First-principles data

compound & space group & system & experiment & theory & remark & result \\
\hline
Na₄O₄Pb & Cmcm, #63 & - & - & r2SCAN meta-GGA & - & shear modulus 21 GPa; elastic modulus 56 GPa \\
AlGeNd & I4₁md, #109 & - & - & r2SCAN, with independent particles & - & film extinction coefficient at 193 nm 2.33; refractive index n of the film at 193 nm 1.15; layer thickness d (OD = 3, λ = 193 nm) 48 nm \\
AlSb (110) surface & F4̄3m, #216 & - & ionisation energy = 5.22 eV ((110) face) & r2SCAN+rVV10 & - & VBM depth below vacuum 5.10 eV \\
cubic OTi & - & - & formation enthalpy = -2.693 eV/atom (cubic, 298 K) & r2SCAN meta-GGA & - & formation energy per atom -2.51 eV per atom \\
Cu₂NaTe₂ & P3̄m1, #164 & wavelength: 633, thickness: 10 & - & r2SCAN meta-GGA & - & minimum plasma frequency over polarization directions 0.84 eV; second-highest principal plasma energy divided by the highest 1; photon-energy span of the optically clear window above the lowest-lying plasmon mode 0.23 eV; reflectance (633 nm) 29 %; −ε_1/ε_2 at 633 nm 0.00; lightness L* 50 \\
Sr2GaTaO6 & I4/m & - & - & r2SCAN with independent particles and HSE06's gap & - & reciprocal dispersive power 40.6; polarization-dependent absorption edge shift 0.06 eV; ε_∞ (IPA) 3.96; theoretical maximum solar cell efficiency for a film 500 nm thick 0.0 %; optical absorption coefficient α at 589 nm 0.00 per μm \\
double perovskite Ba₂O₆ScTa (210) surface & - & - & - & r2SCAN meta-GGA & - & surface energy per unit area 1.39 J/m2 \\
CeRu4As12 & Im-3 & - & - & r2SCAN meta-GGA & - & phonon mean free path at 50% cumulative lattice thermal conductivity at 300 K (BTE, r2SCAN) 39.6 nm; proportion of heat-carrying phonon scattering due to four-phonon interactions in an r2SCAN BTE calculation at 300 K 5.9 % \\
orthorhombic Ba2SiO4 & Pnma & - & density = 5.4 g/cm³ & r2SCAN+rVV10 & - & crystallographic density D_x 5.52 g/cc; energy relative to the most stable decomposition products -83 meV per atom; atomisation energy per atom 6.26 eV per atom \\
NbSbZr & I4/mmm, #139 & - & - & r2SCAN meta-GGA & - & formation energy per atom -0.63 eV per atom \\
PrS₃Sm (100) surface & Pnma, #62 & - & - & r2SCAN+rVV10 & 4f levels left out & VBM depth below vacuum 6.29 eV \\
Ni₃Si & Pm3̄n, #223 & - & - & r2SCAN meta-GGA & - & incompressibility 229 GPa \\
sillenite-type Bi₁₂O₂₀Si & - & - & volume = 15.63 Å³/atom (diffraction) & r2SCAN+rVV10 & - & volume 15.5 Å³ per atom \\
AlPSZn (112̄0) surface & R3m, #160 & - & - & DFT (PBEsol) & - & surface energy per unit area 0.75 J/m2 \\
Ruddlesden–Popper Ba₃O₇Sn₂ & - & - & - & Boltzmann equation in r2SCAN & - & wave-like tunneling fraction of the lattice thermal conductivity at 300 K calculated with r2SCAN 5.46 %; r2SCAN Boltzmann-transport lattice thermal conductivity anisotropy (highest/lowest direction) at 300 K 1.88; minimum principal component of κ_ph(300 K) from the BTE at the r²SCAN level 3.32 W/(m K); mean fractional phonon linewidth ⟨Γ/ω⟩ at T = 300 K from r²SCAN 2.3 %; isotropic average of the lattice thermal conductivity tensor at 300 K (Boltzmann transport, r2SCAN meta-GGA) 5.28 W/(m K) \\
InSbTe₃ & Cmc2₁, #36 & - & - & G0W0@r2SCAN & - & G0W0 onset of fast impact ionisation for electrons 3.91 eV; hole energy at the onset of rapid impact ionization from G₀W₀ 2.9 eV; G0W0 quasiparticle lifetime of electrons 15 eV above the conduction band minimum 0.45 fs; calculated G0W0 band gap used for the impact ionization rates 1.12 eV \\
CsIr₂P₂ & I4/mmm, #139 & - & - & r2SCAN meta-GGA & - & formation energy per atom -0.77 eV per atom \\
Ti5AlSb2 & I4/mcm & - & - & r2SCAN meta-GGA & - & imaginary part of the interband dielectric function averaged over 800–2500 nm 36.7; ⟨σ_abs⟩/V over the 700–1350 nm band for a small sphere in H₂O 6.0 μm² per μm³; ⟨σ_abs⟩/V over the 400–700 nm band for a small sphere in H₂O 15.9 μm² per μm³ \\
CrO₄Sb & Cmmm, #65 & - & - & Boltzmann equation in r2SCAN+U & - & κ_C/(κ_P + κ_C) at T = 300 K (r2SCAN+U phonon BTE) 0.32 %; mean fractional linewidth ⟨Γ/ω⟩ at T = 300 K from the r2SCAN+U phonon Boltzmann equation 0.59 % \\
P₆Rh₇Sr₂ & P4̄2₁m, #113 & - & - & r2SCAN+rVV10 & - & formation energy per atom -1.00 eV per atom \\
Al₄ErNi (100) surface & Cmcm, #63 & no spin & - & r2SCAN meta-GGA & - & vacuum work function 4.26 eV \\
B20 RhSi & - & - & formation enthalpy = -122.17 kJ/mol & r2SCAN meta-GGA & - & formation energy per atom -0.81 eV per atom \\
OSn & Cmcm, #63 & - & - & r2SCAN+rVV10 & - & net spin moment 0.00 μB per atom \\
γ-MgH2 & Pbcn & - & MgH2 (alpha, rutile type, P42/mnm): refractive index = 1.96 (at 589.3 nm, along c, optical measurement) & an independent-particle absorption spectrum (r2SCAN, shifted to HSE06's gap) & - & calculated absorption onset offset E_onset − E_g 0.75 eV; optical anisotropy Δn (589 nm) 0.019; RI at 589 nm 1.92 \\
Au₂Ba₃Sn₃ & Cmcm, #63 & - & - & DFT (PBEsol) & - & crystallographic density D_x 8.00 g/cc; energy relative to the most stable decomposition products 47 meV per atom; electronic density of states at the Fermi level N(E_F) 0.73 per eV per atom \\
huntite-type Al₃B₄HoO₁₂ & - & - & - & HSE06 hybrid DFT & - & crystallographic density D_x 4.47 g/cc; energy relative to the most stable decomposition products 11 meV per atom \\
As₄Cd₂GeSi & I4̄, #82 & - & - & r2SCAN+rVV10 & - & net spin moment 0.00 μB per atom \\
Zn3BeSe4 & I-42m & - & - & Boltzmann equation in the hybrid HSE06 & - & κ_C/(κ_P + κ_C) at 300 K (phonon BTE, HSE06) 0.77 %; ratio of maximum to minimum directional lattice thermal conductivity at 300 K from the Boltzmann transport equation with HSE06 1.02; HSE06-BTE phonon thermal conductivity at 300 K, minimised over all directions 14.89 W/(m K); mean frequency-normalised phonon linewidth at 300 K from HSE06 Boltzmann transport 0.65 %; average lattice thermal conductivity at 300 K (HSE06) 15.1 W/(m K) \\
InSe & R3m & - & - & HSE06+D3 & - & volume 28.1 Å³ per atom \\
SrPtO3 & P63mc & - & - & r2SCAN meta-GGA & - & crystallographic density D_x 7.57 g/cc; energy relative to the most stable decomposition products 67 meV per atom; atomisation energy per atom 4.85 eV per atom \\
BeHg₂Te₃ & Cc, #9 & - & - & r2SCAN+rVV10 & - & r2SCAN Boltzmann-transport lattice thermal conductivity κ_l along the best-conducting direction at 300 K 0.82 W/(m K) \\
CuCd2GaS4 & I-42m & (102) surface & - & r2SCAN meta-GGA & - & surface energy per unit area 0.50 J/m2 \\